Computed values

Formula  Symmetry  System  lab value  Functional  Remark  Result
Na5LiS6  Amm2  -  -  DFT-LDA  -  effective mass of electrons 0.35 m₀
ordered ZnGeAs$_{0.5}$P$_{1.5}$  C2  P = 1.5 GPa  -  DFT (PBE)  -  cell volume per atom 20.7 Å^3/atom
TlI-type SnS  -  [001] axis strained by +2.4%, remaining dimensions unchanged  unstrained SnS (orthorhombic, Pnma): hole mass 0.95 m_e (density-of-states)  mBJ  doubtful  directional harmonic mean hole mass ⟨1/m$_h$*⟩⁻¹ 0.189 m₀
Cd$_5$Hg$_2$S$_6$Te  R3m  -  -  PET-OMat-S (machine-learned potential)  -  cell volume per atom 27.7 Å^3/atom
MoNb$_2$ZrN$_4$  P$\bar{3}$m1  (11$\bar{2}$0) in-plane biaxial strain of -2%  -  DFT (PBEsol)  -  mean biaxial stress (tension positive) -12.53 GPa
ordered Hg$_{0.5}$Zn$_{0.5}$S$_{0.625}$Se$_{0.375}$  Cm  -  -  Stillinger-Weber (force field)  -  cell volume per atom 23.5 Å^3/atom
K3Ni2F9  P63/mmc  -  -  r2SCAN meta-GGA  -  largest local spin magnetic moment μ$_{spin}$ 1.010 μB
PbCdS2  P3m1  at 0.5 GPa  -  WC  -  effective mass of electrons 0.40 m₀
3R-CuLaO$_2$  -  -  volume 18.10 Å³/atom (diffraction)  DFT (PBE)  -  cell volume per atom 18.4 Å^3/atom
As$_2$SeTe$_2$  -  sheet, at the lattice parameters of Sb$_2$SeTe$_2$  -  BLYP  -  theoretical minimum vertical band gap 0.917 eV
ZnPb$_3$S$_2$Se$_2$  P3m1  -  -  RPBE  doubtful: it includes the strain energy of another functional's geometry  formation energy -0.42 eV/atom
ordered CuTe$_{0.5}$Se$_{0.5}$  P$\bar{6}$m2  P = 6 GPa  -  MACE-MPA-0 (machine-learned potential)  -  cell volume per atom 21.1 Å^3/atom
InGaAl2N4  Pm  -  -  PW91  -  theoretical minimum vertical band gap 1.694 eV
AsCl5  P21/c  -  -  PBE+D3(BJ)  -  formation energy -0.55 eV/atom
Ga3InN4  C2/m  on the lattice of Sc3InN4  Ga3InN4 (alloy, P63mc): band gap 2.55 eV (film, 105 nm, 295 K, optical transmission)  DFT (PBEsol)  doubtful: the gap is so narrow that the bands may be crossed or inverted  theoretical minimum vertical band gap 0.389 eV
HgCd$_2$Te$_3$  C222  -  -  DFT (PBE)  -  energy per atom referenced to the I$\bar{4}$m2 atomic arrangement 0.400 meV/atom
cubic perovskite CoLaO$_3$  -  -  -  PW91  -  DOS within ~0.2 eV of E$_F$ 0.830 states/eV per atom; spin polarisation near the Fermi level -79.21 %
AlYN$_2$  P4/mmm  -  -  rVV10  -  cell volume per atom 12.5 Å^3/atom
Li$_8$GeO$_6$  P6$_3$cm  ε_[1$\bar{1}$00] = +1%, uniaxial  -  DFT (PBE)  -  effective mass of electrons 0.62 m₀
ordered Ge$_{1.5}$Si$_{1.5}$N$_4$  R$\bar{3}$m  (0001) in-plane biaxial strain of +0.5%  -  SevenNet-0 (machine-learned potential)  -  cell volume per atom 9.4 Å^3/atom
kappa-Fe3AlC  Pm-3m  -2.25% biaxial strain in the (110) plane, other dimensions held  -  DFT (PBEsol)  -  DOS within ~0.2 eV of E$_F$ 1.091 states/eV per atom; spin polarisation near the Fermi level -46.20 %; largest local spin magnetic moment μ$_{spin}$ 0.487 μB; mean biaxial stress (tension positive) -11.65 GPa
α-AlPO$_4$  -  -  density 2.57 g/cm³ (berlinite), a = 4.945, c = 10.954 Å (298 K, X-ray powder diffraction)  DFT (PBEsol)  -  mass density 2.557 g cm⁻³; average nearest-neighbor distance 1.570 Å; cell length a 4.987 Å; unit cell dimension c 11.03 Å; mean distance between the aluminum site and the 4 closest atoms 1.746 Å
ordered Ge$_{0.25}$Si$_{0.75}$O$_2$  C2  (001) in-plane biaxial strain of -0.75%  -  PET-OMat-S+D3(BJ) (machine-learned potential)  -  cell volume per atom 13.8 Å^3/atom
AlNiTlF$_6$  P$\bar{3}$1c  -  -  PBE+U  -  cell length a 5.569 Å; unit cell dimension c 8.741 Å